DFT results

| compound | symmetry | method | remark | formation energy from the elements [eV atom⁻¹] | measured |
|---|---|---|---|---|---|
| Sr$_{4}$PbS$_{5}$ | No. 87 | BLYP | doubtful: it includes the strain energy of another functional's geometry | -2.05 | - |
| Y$_{2}$ScAlN$_{4}$ | No. 12 | PET-MAD-S 1.6+D3(BJ) (machine-learned potential) | - | -1.82 | - |
| Ba$_{2}$ThCu$_{2}$Se$_{5}$ | No. 12 | DFT-HSE06 | - | -1.67 | - |
| Cu$_{3}$AgCd$_{2}$I$_{8}$ | No. 5 | DFT-PBEsol | - | -0.50 | - |
| Sr$_{2}$As | No. 139 | PET-OMat-S (machine-learned potential) | - | -0.86 | - |
| AgCuGa$_{2}$Te$_{3}$Se | No. 1 | SevenNet-0 (machine-learned potential) | - | -0.33 | - |
| CaPtGe | No. 198 | rev-vdW-DF2 | doubtful: it includes the strain energy of another functional's geometry | -0.84 | - |
| hafnium dodecaboride (HfB$_{12}$) | No. 225 | DFT-PBEsol | - | -0.19 | - |
| MnFe$_{2}$F$_{8}$ | No. 121 | DFT-PBEsol | not the ground state | -2.09 | - |
| Ca$_{2}$C$_{3}$ | No. 58 | DFT-HSE06 | - | -0.15 | - |
| TbNi2Si2 | I4/mmm, no. 139 | DFT-PBEsol | - | -0.91 | - |
| Li$_{2}$HgSnS$_{3}$Te | No. 8 | DFT-HSE06 | - | -0.75 | - |
| Ca$_{2}$AlGaAs$_{2}$O$_{2}$ | No. 8 | MACE-MPA-0+D3(BJ) (machine-learned potential) | - | -1.84 | - |
| HfTiCrSi$_{2}$ | No. 65 | DFT-PBEsol | - | -0.67 | - |
| beta-zirconium(IV) molybdate | - | SCAN | doubtful: it includes the strain energy of another functional's geometry | -2.60 | - |
| rutile SnO2 | P42/mnm | SCAN | doubtful: it includes the strain energy of another functional's geometry | -1.93 | formation enthalpy -580.7 kJ/mol (tetragonal, 298 K) |
| Al$_{5}$As$_{3}$Se$_{3}$ | No. 25 | PET-OMat-S (machine-learned potential) | - | -0.64 | - |
| La$_{3}$Pt$_{2}$CuIn$_{3}$ | No. 189 | SevenNet-l3i5 (machine-learned potential) | - | -0.83 | - |
| Pd$_{4}$As | No. 114 | r2SCAN+SOC | doubtful: it includes the strain energy of another functional's geometry | -0.30 | - |
| L12 TiPt$_{3}$ | No. 221 | DFT (LDA) | doubtful: it includes the strain energy of another functional's geometry | -0.88 | - |
| Ca$_{5}$Ge$_{3}$O$_{11}$ | No. 2 | DFT-PBEsol | - | -2.57 | - |
| Mg$_{6}$Pd$_{2}$Cu | No. 164 | PET-MAD-S 1.6 (machine-learned potential) | - | -0.34 | - |
| Al$_{5}$InGa$_{6}$O$_{18}$ | No. 1 | DFT-PBEsol | - | -2.31 | - |
| Mo$_{3}$Ge$_{2}$Si$_{4}$ | No. 139 | SG4 | - | -0.55 | - |
| In$_{3}$GaAs$_{2}$Sb$_{2}$ | No. 12 | DFT-HSE06 | doubtful: it includes the strain energy of another functional's geometry | -0.02 | - |
| Ti$_{2}$W$_{2}$C$_{3}$ | No. 12 | r2SCAN+SOC | doubtful: it includes the strain energy of another functional's geometry | -0.62 | - |
| Rh$_{2}$AgZn$_{3}$ | No. 65 | PET-MAD-S 1.6 (machine-learned potential) | - | -0.39 | - |
| Hf$_{4}$CN | No. 65 | DFT-HSE06 | doubtful: it includes the strain energy of another functional's geometry | -1.05 | - |
| Nb$_{2}$RhCo | No. 123 | DFT-HSE06 | doubtful: it includes the strain energy of another functional's geometry | -0.12 | - |
| Pb4Sn2S3Se3 | Cm | PET-OMat-S (machine-learned potential) | - | -0.51 | - |
| BaMgZn2Ga2 | P-3m1 | MS-PBEl | doubtful: it includes the strain energy of another functional's geometry | -0.32 | - |
| Ti$_{5}$Si$_{4}$ | No. 92 | DFT-r2SCAN | - | -0.83 | formation enthalpy -707 kJ/mol (direct reaction calorimetry) |